First-principles data

* Ge$_3$N$_2$P$_2$ (space group Pm), under biaxial strain of -1% in the (001) plane: DFT (PBE) cell volume per atom 16 A^3/atom
* Mn2P (space group P-62m): DFT (PBE) a 6.073 Å, unit-cell parameter c 3.258 Å, D$_{calc}$ 6.743 g/cc, average nearest-neighbour interatomic distance 2.320 Å [experiment: a = 6.09, c = 3.46 Å (C22 type), density = 6.333 g/cm³ (X-ray)]
* Cu$_3$Co (space group P6$_3$/mmc): EAM (force field) cell volume per atom 12 A^3/atom
* InAg (space group C2/m), under biaxial strain of +1.5% in the (001) plane: DFT (r2SCAN) (remark: without LO-TO splitting) top zone-centre optical mode 156 cm^-1
* Zn$_2$SSe (space group Cm): DFT (PBEsol) computed energy gap 1.6 eV
* AlIn$_2$P$_2$Sb (space group Imm2), -1% [001] uniaxial strain: DFT (r2SCAN) m$_e$* 0.10 mₑ
* Y2TaNbO8 (space group P2): DFT (PBE) computed energy gap 3.6 eV
* Li2Cu2WS4 (space group I-42m): PET-OMat-S (machine-learned potential) VRH shear modulus G 23.27 GPa, Young's modulus E in the Hill approximation 59.99 GPa, C$_{11}$ 73.45 GPa, C$_{12}$ 33.25 GPa, C$_{13}$ 34.90 GPa, C$_{33}$ 74.10 GPa
* rutile NiF$_2$ (space group P4$_2$/mnm): DFT (PBEsol) (remark: doubtful) cell volume per atom 11 A^3/atom [experiment: volume = 11.12 Å³/atom (diffraction)]
* VCl2 (space group C2/m), +0.75% biaxial strain in the (001) plane: PBE+D3(BJ) largest atomic spin magnetic moment 2.385 μ_B, strain energy 0.213 meV per atom, average in-plane stress (tensile positive) 0.578 GPa
* WSe2, sheet, +2% biaxial strain in its plane: SevenNet-l3i5 (machine-learned potential) frequency of the lowest Γ-point optical mode (negative values denote imaginary frequencies) 126.0 cm^-1
* simple cubic Bi: DFT (LDA) DOS within ~0.2 eV of E$_F$ 0.532 states/eV per atom, Fermi velocity averaged over the Fermi surface 17.53 10⁵ m/s, VRH shear modulus G 22.20 GPa, Young's modulus E in the Hill approximation 58.72 GPa, C$_{11}$ 145.0 GPa, C$_{12}$ 10.18 GPa [experiment: Bi (R-3m): shear modulus = 11.8 GPa (291 K), Young's modulus = 31.7 GPa (in tension)]
* cubic AlP: WC m$_h$* (harmonic average over directions) 0.341 mₑ
* MgFeO3 (space group R-3), +4.5% biaxial strain in the (0001) plane, other dimensions held: r2SCAN+rVV10 net magnetic moment μ 0.6 μ_B/atom
* HfZnCu$_2$S$_4$ (space group I-4): DFT (PBE) computed energy gap 1.3 eV
* KAlSTe (space group Pmm2), at 1.5 GPa: DFT (r2SCAN) cell volume per atom 31 A^3/atom